Computed values

compound	symmetry	expt.	functional	remark	result
barium tantalum selenide Ba₃Ta₂Se₉	P2₁/c, #14	a = 7.358, b = 12.374, c = 17.593 Å (monoclinic Ba3TM2Se9 type, 273 K, single-crystal XRD, on the paper's own axes)	vdW-DF3-opt2	-	unit-cell edge length a 7.312 Å; lattice parameter b 12.340 Å; lattice parameter c 17.531 Å; lattice parameter β 97.35 °
natisite-type Li₂TiGeO₅	-	a = 6.611, c = 4.437 Å (X-ray powder diffraction)	HSE06	-	unit-cell edge length a 6.591 Å; lattice parameter c 4.456 Å
alpha-Zn₃P₂	P4₂/nmc, #137	a = 8.11, c = 11.47 Å (Zn3P2 type)	AM05	-	unit-cell edge length a 7.988 Å; lattice parameter c 11.228 Å
lithium tungsten oxide Li₂WO₄	R3̄, #148	a = 14.376, c = 9.616 Å (powder X-ray diffraction)	HSE06+D3	-	unit-cell edge length a 14.174 Å; lattice parameter c 9.470 Å
Sm-211 (BaSm₂CuO₅)	-	a = 12.405, b = 5.744, c = 7.283 Å (diffraction, on the paper's own axes)	HSE06+D3	-	unit-cell edge length a 12.243 Å; lattice parameter b 5.697 Å; lattice parameter c 7.195 Å
TiP-type MoC	-	a = 2.932, c = 10.97 Å (γ', TiAs type, 298 K)	PBE+D3	-	unit-cell edge length a 2.981 Å; lattice parameter c 10.680 Å
BaV₂O₅(SeO₃)	Pnma, #62	a = 13.929, b = 5.379, c = 8.985 Å (296 K, diffraction, on the paper's own axes)	PBE+D3	-	unit-cell edge length a 13.980 Å; lattice parameter b 5.399 Å; lattice parameter c 9.050 Å
alpha-FeP₄	-	-	optB88-vdW	-	unit-cell edge length a 4.650 Å; lattice parameter b 13.766 Å; lattice parameter c 7.052 Å; lattice parameter β 101.59 °
potassium vanadium oxide KVO₃	Pbcm, #57	a = 5.176, b = 10.794, c = 5.68 Å (diffraction, on the paper's own axes)	HSE06	-	unit-cell edge length a 5.307 Å; lattice parameter b 10.810 Å; lattice parameter c 5.679 Å
CaCu5-type LaNi₅	P6/mmm, #191	a = 5.017, c = 3.977 Å (CaCu5 type, 298 K)	optB86b-vdW	-	unit-cell edge length a 4.958 Å; lattice parameter c 3.951 Å
alpha-Ta₂C	-	a = 3.091 Å (α, hexagonal)	LDA	-	unit-cell edge length a 3.076 Å; lattice parameter c 4.891 Å
MnBr2	P-3m1	a = 3.868 Å (CdI2 type)	revPBE+D3	D3 may have made this false	unit-cell edge length a 3.792 Å; lattice parameter c 6.126 Å
rhenium oxide Re₂O₇	P2₁2₁2₁, #19	a = 5.448, b = 12.508, c = 15.196 Å (diffraction, on the paper's own axes)	HSE06	it relaxed far from the starting structure	unit-cell edge length a 5.537 Å; lattice parameter b 12.934 Å; lattice parameter c 16.411 Å
ZrIrSn	P-62c	a = 7.321, c = 7.322 Å (single crystal, single-crystal X-ray diffraction)	PBEsol	-	unit-cell edge length a 7.315 Å
chalcopyrite AgAlTe₂	-	a = 6.309, c = 11.85 Å (chalcopyrite, 298 K)	r²SCAN	-	unit-cell edge length a 6.388 Å; lattice parameter c 12.082 Å
alpha-B₆O	-	a = 5.374, c = 12.331 Å (diffraction)	r²SCAN+rVV10	-	unit-cell edge length a 5.368 Å; lattice parameter c 12.263 Å
BaSn₅ intermetallic	P6/mmm, #191	a = 5.368, c = 7.097 Å (hexagonal, AlB2-derived variant, 300 K, powder x-ray diffraction with Si internal standard)	B3LYP	-	unit-cell edge length a 5.492 Å; lattice parameter c 7.405 Å
D022 VAl₃	I4/mmm, #139	a = 3.78, c = 8.33 Å (D0_22)	r²SCAN-L	-	unit-cell edge length a 3.735 Å; lattice parameter c 8.217 Å
B2 RuAl	-	a = 2.992 Å (quoted from Fleischer et al.)	revTPSS	-	unit-cell edge length a 2.979 Å
Pb3O4	P42/mbc	a = 8.811, c = 6.563 Å (minium, tetragonal, 298 K, neutron powder diffraction)	BLYP	-	unit-cell edge length a 9.240 Å; lattice parameter c 6.893 Å
CeNiC2	Amm2	a = 3.876, b = 4.548, c = 6.161 Å (orthorhombic CeNiC2 type, 300 K, neutron powder diffraction, on the paper's own axes)	HSE06	-	unit-cell edge length a 3.879 Å; lattice parameter b 4.524 Å; lattice parameter c 6.107 Å
Cs3Bi2I6Cl3	P-3m1	a = 8.244, c = 10.034 Å (trigonal layered <111> halide perovskite, 300 K, synchrotron powder XRD refinement)	revPBE+D3	-	unit-cell edge length a 8.302 Å; lattice parameter c 10.026 Å
Sr2SnSe5	P21212	a = 12.057, b = 16.583, c = 8.639 Å (293 K, diffraction, on the paper's own axes)	AM05	-	unit-cell edge length a 12.074 Å; lattice parameter b 16.503 Å; lattice parameter c 8.604 Å
rutile GeO₂	P4₂/mnm, #136	a = 4.396 Å (298 K, X-ray powder diffraction)	LDA	-	unit-cell edge length a 4.379 Å; lattice parameter c 2.865 Å